hexagonal Lu3NiRhIn4 (P-6, no. 174) by r2SCAN+rVV10 → volume 20.7 Å³/atom
hexagonal BiSc4Te3 (P-6m2, no. 187) by r2SCAN+rVV10 → volume 25.9 Å³/atom
orthorhombic Sc3Ge2S (Immm, no. 71) by r²SCAN → volume 19.9 Å³/atom
CuAl2-type dimanganese boride by r²SCAN → volume 9.2 Å³/atom; vs lab value: volume 9.29 Å³/atom (diffraction)
tetragonal Hg2CdTeSe2 (I-4m2, no. 119) by HSEsol → volume 30.0 Å³/atom
BaAgBiSe3 (P21/m) by r2SCAN+rVV10 → volume 28.6 Å³/atom
orthorhombic Co7Ni2 (Cmcm, no. 63) by r²SCAN → volume 10.6 Å³/atom
PbZrO3 (R-3) by HSE06+D3 → volume 16.1 Å³/atom; vs lab value: PbZrO3 (Pbam): volume 14.25 Å³/atom (300 K, diffraction)
π-Mg3FeAl9Si5 by r²SCAN → volume 16.4 Å³/atom; vs lab value: volume 16.80 Å³/atom (diffraction)
tetragonal Fe4Ni5 (I4/mmm, no. 139) by r²SCAN → volume 11.2 Å³/atom
double perovskite NaLa2RuO6 by r²SCAN → volume 13.3 Å³/atom; vs lab value: volume 13.24 Å³/atom (diffraction)
tetragonal SrZn2BeO4 (I-42m, no. 121) by r²SCAN → volume 11.2 Å³/atom
cubic SiAs4Se8 (F-43m, no. 216) by r2SCAN+rVV10 → volume 25.0 Å³/atom
ilmenite silver metaantimonate (R-3, no. 148) by HSE06+D3 → volume 13.5 Å³/atom; vs lab value: AgSbO3 (Fd-3m): volume 13.44 Å³/atom (298 K, diffraction)
monoclinic Sr3MoN4 (C2/c, no. 15) by r²SCAN → volume 18.8 Å³/atom; vs lab value: volume 18.70 Å³/atom (293 K, diffraction)
BaCa2MgSi2O8 (P-3) by r2SCAN+rVV10 → volume 12.2 Å³/atom; vs lab value: volume 12.38 Å³/atom (diffraction)
wurtzite ZnO (P63mc) by HSEsol → volume 11.6 Å³/atom; vs lab value: volume 11.90 Å³/atom (293 K, diffraction)
Hg3SeS2 (Cc) by r²SCAN → volume 27.1 Å³/atom
MgPdIn4 (I4/mcm) by r²SCAN → volume 22.2 Å³/atom
hexagonal CeRu3B2 (P6/mmm, no. 191) by r²SCAN → volume 13.1 Å³/atom; vs lab value: volume 13.19 Å³/atom (diffraction)
monoclinic trivanadium pentoxide (V3O5) (P2/c, no. 13) by r2SCAN+U → volume 10.3 Å³/atom; vs lab value: volume 10.24 Å³/atom (diffraction)
orthorhombic lanthanum strontium aluminate (SrLaAlO4) (P212121, no. 19) by HSE06 → volume 14.3 Å³/atom
triclinic Ca4TiSn3Si4O20 (P-1, no. 2) by HSE06 → volume 12.1 Å³/atom
orthorhombic Ca2Zn7Ga (Amm2, no. 38) by r²SCAN → volume 18.6 Å³/atom